Calculated properties

Compound  Symmetry  System  Theory  Result  lab value
CdZn5S4Se2  P3m1  -  TASK  calculated direct band gap 2.332 eV  -
B7NP6  I-4m2  -1.2% uniaxial strain along [001]  B3PW91  calculated direct band gap 1.759 eV  -
gamma′-gallium monoselenide  -  -  DFT-LDA  calculated direct band gap 0.661 eV  GaSe (P-6m2): smallest direct gap = 2.13 eV (10 K, quoted from Cingolani 1988)
ordered Sn0.5Si0.5O2  Cmmm  -4.5% (001) biaxial strain, out-of-plane dimension fixed  QSGW  calculated direct band gap 7.114 eV  -
LaAlIn2O6  R-3  -  QSGW  calculated direct band gap 5.477 eV  -
AuBiS2  R-3m  -0.75% biaxial strain in the (0001) plane  r2SCAN meta-GGA  calculated direct band gap 1.846 eV  -
rutile SnO2  P42/mnm  -3% uniaxial strain along [001], other dimensions held  r2SCAN meta-GGA  calculated direct band gap 2.161 eV  unstrained SnO2 (tetragonal, P42/mnm): band gap = 3.6 eV
Rb2CaCl2I2  I4/mmm  +1% isotropic strain within the (001) plane  DD-RSH-CAM  calculated direct band gap 6.801 eV  -
ScSbO4  C2/m  -  HSE06 hybrid DFT  calculated direct band gap 5.138 eV  -
Al3InPAsSb2  Amm2  -  HISS  calculated direct band gap 1.429 eV; harmonic average of the effective mass of holes over crystal directions 0.229 mₑ  -
Cs2KRbAu4Se4  Imm2  +1% uniaxial strain along [100]  WC  calculated direct band gap 1.930 eV  -
AgAlSiSe4  I-4  +2% uniaxial strain along [001], other dimensions held  HSE06 hybrid DFT  calculated direct band gap 3.163 eV  -